With PBEsol+DMFT at 600 K, paramagnetic, we obtain for the beryllium manganese chloride BeMnCl$_4$ (Pc) (double counting: following, kelvin: 600) a PM-phase electronic gap within DMFT of 5.5 eV, a maximum persistent local magnetic moment along one axis in the paramagnetic state (DMFT) of 4.9 Bohr magnetons and a largest instantaneous local magnetic moment along one axis from DMFT of 4.87 Bohr magnetons.
With PBEsol+DMFT at 600 K, paramagnetic, we obtain for BaMn2O3 (Immm) (double counting: following, kelvin: 600) a PM-phase electronic gap within DMFT of 2.7 eV, a maximum persistent local magnetic moment along one axis in the paramagnetic state (DMFT) of 4.8 Bohr magnetons and a largest instantaneous local magnetic moment along one axis from DMFT of 4.83 Bohr magnetons.
With PBEsol+DMFT at 600 K, paramagnetic, we obtain for the manganese chromium oxide Mn$_6$Cr$_2$O$_9$ (R$\bar{3}$) (double counting: following, kelvin: 600) a PM-phase electronic gap within DMFT of 3.0 eV, a maximum persistent local magnetic moment along one axis in the paramagnetic state (DMFT) of 4.8 Bohr magnetons and a largest instantaneous local magnetic moment along one axis from DMFT of 4.85 Bohr magnetons.
Calculations on the lithium manganese oxide Li$_6$Mn$_2$O$_5$ (C2) (double counting: following, kelvin: 600) with PBEsol+DMFT at 600 K, paramagnetic yield a PM-phase electronic gap within DMFT of 4.0 eV, a maximum persistent local magnetic moment along one axis in the paramagnetic state (DMFT) of 4.8 Bohr magnetons and a largest instantaneous local magnetic moment along one axis from DMFT of 4.80 Bohr magnetons.
With PBEsol+DMFT at 600 K, paramagnetic, we obtain for manganic phosphate (C2/c) (double counting: following, kelvin: 600) a PM-phase electronic gap within DMFT of 2.5 eV, a maximum persistent local magnetic moment along one axis in the paramagnetic state (DMFT) of 3.9 Bohr magnetons and a largest instantaneous local magnetic moment along one axis from DMFT of 3.99 Bohr magnetons.
With PBEsol+DMFT at 600 K, paramagnetic, we obtain for MnNbCl6 (P312) (double counting: following, kelvin: 600) a PM-phase electronic gap within DMFT of 0.0 eV, a maximum persistent local magnetic moment along one axis in the paramagnetic state (DMFT) of 4.8 Bohr magnetons and a largest instantaneous local magnetic moment along one axis from DMFT of 4.85 Bohr magnetons.
With PBEsol+DMFT at 600 K, paramagnetic, we obtain for scheelite-type yttrium chromate(V) (double counting: following, kelvin: 600) a PM-phase electronic gap within DMFT of 0.0 eV, a maximum persistent local magnetic moment along one axis in the paramagnetic state (DMFT) of 1.0 Bohr magnetons and a largest instantaneous local magnetic moment along one axis from DMFT of 1.80 Bohr magnetons.
Calculations on TmCrO4 (I41/amd) (double counting: following, kelvin: 600) with PBEsol+DMFT at 600 K, paramagnetic (remark: 4f levels left out; 4f moments left out) yield a PM-phase electronic gap within DMFT of 0.0 eV, a mass enhancement m*/m from DFT+DMFT of 2.2, a Sommerfeld coefficient γ per formula unit from DMFT of 51.6 mJ/(mol K²), a maximum persistent local magnetic moment along one axis in the paramagnetic state (DMFT) of 0.9 Bohr magnetons and a largest instantaneous local magnetic moment along one axis from DMFT of 1.80 Bohr magnetons.
With PBEsol+DMFT at 600 K, paramagnetic, we obtain for AlCrB$_2$O$_6$ (R$\bar{3}$) (double counting: following, kelvin: 600) a PM-phase electronic gap within DMFT of 3.5 eV, a maximum persistent local magnetic moment along one axis in the paramagnetic state (DMFT) of 3.0 Bohr magnetons and a largest instantaneous local magnetic moment along one axis from DMFT of 3.11 Bohr magnetons.
With PBEsol+DMFT at 600 K, paramagnetic, we obtain for the cadmium manganese oxide CdMn$_4$O$_5$ (I4/m) (double counting: following, kelvin: 600) a PM-phase electronic gap within DMFT of 2.3 eV, a maximum persistent local magnetic moment along one axis in the paramagnetic state (DMFT) of 4.8 Bohr magnetons and a largest instantaneous local magnetic moment along one axis from DMFT of 4.86 Bohr magnetons.
With PBEsol+DMFT at 600 K, paramagnetic, we obtain for LaFeO4 (I41/amd) (double counting: following, kelvin: 600) a PM-phase electronic gap within DMFT of 0.4 eV, a maximum persistent local magnetic moment along one axis in the paramagnetic state (DMFT) of 2.7 Bohr magnetons and a largest instantaneous local magnetic moment along one axis from DMFT of 3.02 Bohr magnetons.
Calculations on the beryllium manganese fluoride BeMnF$_4$ (Cmcm) (double counting: following, kelvin: 600) with PBEsol+DMFT at 600 K, paramagnetic yield a PM-phase electronic gap within DMFT of 7.4 eV, a maximum persistent local magnetic moment along one axis in the paramagnetic state (DMFT) of 4.9 Bohr magnetons and a largest instantaneous local magnetic moment along one axis from DMFT of 4.93 Bohr magnetons.
Calculations on FeBr2 (C2/m) (double counting: following, kelvin: 600) with PBEsol+DMFT at 600 K, paramagnetic yield a PM-phase electronic gap within DMFT of 3.2 eV, a maximum persistent local magnetic moment along one axis in the paramagnetic state (DMFT) of 3.9 Bohr magnetons and a largest instantaneous local magnetic moment along one axis from DMFT of 3.90 Bohr magnetons.
Calculations on NiZnLa$_3$SrO$_8$ (Cm) (double counting: following, kelvin: 600) with PBEsol+DMFT at 600 K, paramagnetic yield a PM-phase electronic gap within DMFT of 0.7 eV, a maximum persistent local magnetic moment along one axis in the paramagnetic state (DMFT) of 1.0 Bohr magnetons and a largest instantaneous local magnetic moment along one axis from DMFT of 1.36 Bohr magnetons.
Calculations on the potassium lithium molybdenum chloride K$_2$LiMoCl$_6$ (R3) (double counting: following, kelvin: 600) with PBEsol+DMFT at 600 K, paramagnetic yield a PM-phase electronic gap within DMFT of 0.6 eV, a maximum persistent local magnetic moment along one axis in the paramagnetic state (DMFT) of 2.8 Bohr magnetons and a largest instantaneous local magnetic moment along one axis from DMFT of 3.01 Bohr magnetons.
With PBEsol+DMFT at 600 K, paramagnetic, we obtain for manganese difluoride (Fm$\bar{3}$m) (double counting: following, kelvin: 600) a PM-phase electronic gap within DMFT of 6.2 eV, a maximum persistent local magnetic moment along one axis in the paramagnetic state (DMFT) of 4.9 Bohr magnetons and a largest instantaneous local magnetic moment along one axis from DMFT of 4.94 Bohr magnetons. Experimentally, MnF2 (phase not stated) has a band gap of 9.9 eV (polymorph uncertain).
Calculations on spinel cobalt(II) orthosilicate (double counting: following, kelvin: 600) with PBEsol+DMFT at 600 K, paramagnetic yield a PM-phase electronic gap within DMFT of 3.9 eV, a maximum persistent local magnetic moment along one axis in the paramagnetic state (DMFT) of 2.9 Bohr magnetons and a largest instantaneous local magnetic moment along one axis from DMFT of 2.90 Bohr magnetons.
With PBEsol+DMFT at 600 K, paramagnetic, we obtain for the chromium niobium vanadium oxide CrNbVO$_6$ (P$\bar{4}$2$_1$m) (double counting: following, kelvin: 600) a PM-phase electronic gap within DMFT of 0.6 eV, a maximum persistent local magnetic moment along one axis in the paramagnetic state (DMFT) of 2.9 Bohr magnetons and a largest instantaneous local magnetic moment along one axis from DMFT of 3.07 Bohr magnetons.
With PBEsol+DMFT at 600 K, paramagnetic, we obtain for La2NiTcO6 (P21/c) (double counting: following, kelvin: 600) a PM-phase electronic gap within DMFT of 2.0 eV, a maximum persistent local magnetic moment along one axis in the paramagnetic state (DMFT) of 2.6 Bohr magnetons and a largest instantaneous local magnetic moment along one axis from DMFT of 2.87 Bohr magnetons.
Calculations on ZnMnSi$_2$As$_4$ (I$\bar{4}$) (double counting: following, kelvin: 600) with PBEsol+DMFT at 600 K, paramagnetic yield a PM-phase electronic gap within DMFT of 1.1 eV, a maximum persistent local magnetic moment along one axis in the paramagnetic state (DMFT) of 4.7 Bohr magnetons and a largest instantaneous local magnetic moment along one axis from DMFT of 4.72 Bohr magnetons.
Calculations on FeIBr (Cm) (double counting: following, kelvin: 600) with PBEsol+DMFT at 600 K, paramagnetic yield a PM-phase electronic gap within DMFT of 3.3 eV, a maximum persistent local magnetic moment along one axis in the paramagnetic state (DMFT) of 3.9 Bohr magnetons and a largest instantaneous local magnetic moment along one axis from DMFT of 3.89 Bohr magnetons.
Calculations on cubic perovskite rubidium manganese trifluoride (double counting: following, kelvin: 600) with PBEsol+DMFT at 600 K, paramagnetic yield a PM-phase electronic gap within DMFT of 6.3 eV, a maximum persistent local magnetic moment along one axis in the paramagnetic state (DMFT) of 4.9 Bohr magnetons and a largest instantaneous local magnetic moment along one axis from DMFT of 4.92 Bohr magnetons.
Calculations on V$_2$La$_2$O$_3$S$_2$ (I4/mmm) (double counting: following, kelvin: 600) with PBEsol+DMFT at 600 K, paramagnetic yield a PM-phase electronic gap within DMFT of 1.0 eV, a maximum persistent local magnetic moment along one axis in the paramagnetic state (DMFT) of 2.8 Bohr magnetons and a largest instantaneous local magnetic moment along one axis from DMFT of 2.93 Bohr magnetons.
With PBEsol+DMFT at 600 K, paramagnetic, we obtain for the calcium cobalt fluoride CaCoF$_4$ (I4$_1$/a) (double counting: following, kelvin: 600) a PM-phase electronic gap within DMFT of 7.7 eV, a maximum persistent local magnetic moment along one axis in the paramagnetic state (DMFT) of 2.9 Bohr magnetons and a largest instantaneous local magnetic moment along one axis from DMFT of 2.95 Bohr magnetons.
With PBEsol+DMFT at 600 K, paramagnetic, we obtain for delafossite AgFeO2 (R-3m) (double counting: following, kelvin: 600) a PM-phase electronic gap within DMFT of 2.1 eV, a maximum persistent local magnetic moment along one axis in the paramagnetic state (DMFT) of 4.7 Bohr magnetons and a largest instantaneous local magnetic moment along one axis from DMFT of 4.75 Bohr magnetons. When AgFeO2 (3-layer polytype, R-3m) is measured, the optical gap is 1.82 eV (powder, diffuse reflectance).
With PBEsol+DMFT at 600 K, paramagnetic, we obtain for trirutile WCr$_2$O$_6$ (double counting: following, kelvin: 600) a PM-phase electronic gap within DMFT of 1.6 eV, a maximum persistent local magnetic moment along one axis in the paramagnetic state (DMFT) of 2.9 Bohr magnetons and a largest instantaneous local magnetic moment along one axis from DMFT of 3.06 Bohr magnetons.
Calculations on manganese orthoborate (Pnnm) (double counting: following, kelvin: 600) with PBEsol+DMFT at 600 K, paramagnetic yield a PM-phase electronic gap within DMFT of 4.6 eV, a maximum persistent local magnetic moment along one axis in the paramagnetic state (DMFT) of 4.9 Bohr magnetons and a largest instantaneous local magnetic moment along one axis from DMFT of 4.88 Bohr magnetons.
Calculations on lanthanum cobalt manganese oxide (R$\bar{3}$) (double counting: following, kelvin: 600) with PBEsol+DMFT at 600 K, paramagnetic yield a PM-phase electronic gap within DMFT of 2.7 eV, a maximum persistent local magnetic moment along one axis in the paramagnetic state (DMFT) of 3.0 Bohr magnetons and a largest instantaneous local magnetic moment along one axis from DMFT of 3.16 Bohr magnetons.
Calculations on the strontium cobalt oxide SrCoO$_2$ (Pnma) (double counting: following, kelvin: 600) with PBEsol+DMFT at 600 K, paramagnetic yield a PM-phase electronic gap within DMFT of 3.5 eV, a maximum persistent local magnetic moment along one axis in the paramagnetic state (DMFT) of 2.8 Bohr magnetons and a largest instantaneous local magnetic moment along one axis from DMFT of 2.87 Bohr magnetons.
With PBEsol+DMFT at 600 K, paramagnetic, we obtain for manganese(II) metasilicate (R$\bar{3}$) (double counting: following, kelvin: 600) a PM-phase electronic gap within DMFT of 5.6 eV, a maximum persistent local magnetic moment along one axis in the paramagnetic state (DMFT) of 4.8 Bohr magnetons and a largest instantaneous local magnetic moment along one axis from DMFT of 4.86 Bohr magnetons.
Calculations on the actinium manganese oxide Ac$_2$MnO$_4$ (I4/mmm) (double counting: following, kelvin: 600) with PBEsol+DMFT at 600 K, paramagnetic yield a PM-phase electronic gap within DMFT of 1.9 eV, a maximum persistent local magnetic moment along one axis in the paramagnetic state (DMFT) of 4.8 Bohr magnetons and a largest instantaneous local magnetic moment along one axis from DMFT of 4.80 Bohr magnetons.
Calculations on Mn$_2$O$_5$S (I4$_1$/amd) (double counting: following, kelvin: 600) with PBEsol+DMFT at 600 K, paramagnetic yield a PM-phase electronic gap within DMFT of 4.2 eV, a maximum persistent local magnetic moment along one axis in the paramagnetic state (DMFT) of 4.9 Bohr magnetons and a largest instantaneous local magnetic moment along one axis from DMFT of 4.87 Bohr magnetons.